cobalt metal (space group Pm-3n)
functional: PBEsol
cell volume per atom: 10.6 Å^3/atom
lab value: Co (Fm-3m): volume 11.13 Å³/atom (291 K, diffraction)

Al5Co4Ta (space group P4/mmm)
functional: r²SCAN+rVV10
cell volume per atom: 12.2 Å^3/atom

AlGaCu2Se4 (space group Aem2)
functional: PBEsol
heat of formation: -0.50 eV per atom

Bi2Pd3Se2 (space group C2/m), under uniaxial strain of +1.5% in the [001] direction
functional: r2SCAN
longest Bi–X distance (X = first-shell neighbor): 3.068 Å
average lateral strain: -0.540 %

In2Cu2Pd3 (space group R-3m), (0001) biaxial strain, ε = -0.5%
functional: r2SCAN
calculated band gap: 0.00 eV

AuTlRb2H6 (space group Fm-3m)
functional: HSE06
calculated band gap: 0.00 eV

SnHfSe4 (space group P-3m1), +2% biaxial (0001) strain at constant perpendicular cell length
functional: r²SCAN+rVV10
energy difference ΔE with respect to the unstrained lattice: 9.167 meV per atom
mean in-plane stress σ_∥ (positive = tensile): 2.736 GPa

Bi2CN2O2 (space group P-3m1)
functional: LDA
hole eff. mass (directional harmonic avg.): 0.952 m0
Voigt–Reuss–Hill shear modulus: 26.60 GPa
modulus of elasticity (Hill average): 73.98 GPa
elastic stiffness constant C11: 148.8 GPa
elastic stiffness constant C12: 84.45 GPa

C8H18N2O4 (space group C2/m), at 6 gigapascals
functional: rVV10
remark: without LO-TO splitting
highest Γ-point phonon frequency: 3124 1/cm

GaLuLa6O (space group F-43m)
functional: r2SCAN
calculated band gap: 0.00 eV

YbSbO4 (space group I41/amd)
functional: DD-r²SCANH
remark: 4f levels left out
calculated E_g (direct): 5.314 eV

PtNbHfS6 (space group P3m1), under uniaxial strain of -1% in the [11-20] direction
functional: HSE06+D3(BJ)
calculated band gap: 0.00 eV

SnPd5 (space group Pmmn)
functional: PET-OMAD-S (machine-learned potential)
Voigt–Reuss–Hill shear modulus: 48.80 GPa
modulus of elasticity (Hill average): 134.2 GPa
Hill-averaged Poisson ratio: 0.375
longitudinal sound velocity v_l (polycrystalline): 4.548 km/s
polycrystalline transverse sound velocity: 2.032 km/s
Θ_D (elastic): 275.3 K

TaSi3C2Ge2 (space group P-4m2)
functional: OFR2
remark: doubtful
density of states N(E) averaged over approximately E_F ± 0.2 eV: 0.354 states/eV per atom

Sn3SeTe2 (space group P-3m1)
functional: PET-MAD-S 1.6 (machine-learned potential)
cell volume per atom: 30.8 Å^3/atom

fcc copper
functional: LDA
elastic stiffness constant C44: 98.34 GPa
Hill-averaged Poisson ratio: 0.348
longitudinal sound velocity v_l (polycrystalline): 5.313 km/s
polycrystalline transverse sound velocity: 2.562 km/s
Θ_D (elastic): 385.8 K
lab value: C44 75.4 GPa (at room temperature, by averaging published measurements, on single crystals), Poisson's ratio 0.326, longitudinal speed of sound 4.76 km/s (293 K, ultrasonic), transverse speed of sound 2.27 km/s (approximate), Debye temperature 320 K (fcc, 298 K, calorimetric)

C16H15 (space group P-1)
functional: r²SCAN+D3(BJ)
heat of formation: -0.10 eV per atom

Fe2TiSr3O9 (space group P4/mmm), under uniaxial strain of +1.6% in the [110] direction
functional: r2SCAN
density of states N(E) averaged over approximately E_F ± 0.4 eV: 0.111 states/eV per atom
degree of spin polarisation around E_F: 29.07 %
maximum local spin moment: 3.417 μ_B
energy difference ΔE with respect to the unstrained lattice: 2.335 meV per atom
uniaxial stress (+ tensile, − compressive): 4.282 GPa

Nb3Hf2Te4 (space group Cm), +3.6% shear deformation between [001] and [010]
functional: r2SCAN
mean distance to the closest neighbouring atom: 2.845 Å
minimum distance from Nb to its nearest neighbors: 2.826 Å
longest Nb–X distance (X = first-shell neighbor): 3.068 Å

silicon diphosphate (space group P63/m), (0001) biaxial strain, ε = +2%
functional: WC
remark: doubtful
hole eff. mass (directional harmonic avg.): 1.797 m0

MgTaCu4 (space group F-43m), -0.75% biaxial strain in the (001) plane
functional: PBEsol
density of states N(E) averaged over approximately E_F ± 0.2 eV: 0.697 states/eV per atom
energy difference ΔE with respect to the unstrained lattice: 1.104 meV per atom
mean in-plane stress σ_∥ (positive = tensile): -1.665 GPa

In2Ti6O (space group Fm-3m)
functional: SevenNet-0 (machine-learned potential)
bulk modulus B_0: 147 GPa

ZnHgSe2 (space group Cm), under uniaxial strain of +1.5% in the [11-20] direction
functional: r2SCAN
cell volume per atom: 26.1 Å^3/atom

PtSeBr (space group C2/m)
functional: PBEsol
calculated band gap: 1.06 eV

GaAg2SbSe4 (space group Cmme)
functional: PET-MAD-S 1.6 (machine-learned potential)
cell volume per atom: 22.3 Å^3/atom

cubic perovskite AgNiF3 (space group Pm-3m)
functional: r²SCAN0
maximum local spin moment: 1.811 μ_B

Co7AuIn4 (space group P-6m2)
functional: r2SCAN
heat of formation: 0.29 eV per atom

ZnAt2 (space group I-42d)
functional: HISS
cell volume per atom: 41.9 Å^3/atom

NiCoZr2 (space group Amm2), under uniaxial strain of -2% in the [001] direction
functional: r2SCAN
cell volume per atom: 16.2 Å^3/atom

Li4SiGeS6 (space group P1)
functional: TASK
calculated E_g (direct): 3.698 eV

ZrSn2S6, 2D slab
functional: PBEsol
heat of formation: -0.77 eV per atom

Al2CrTa3C2 (space group P3m1), +3% biaxial (0001) strain at constant perpendicular cell length
functional: SevenNet-l3i5 (machine-learned potential)
energy difference ΔE with respect to the unstrained lattice: 29.70 meV per atom
mean in-plane stress σ_∥ (positive = tensile): 10.71 GPa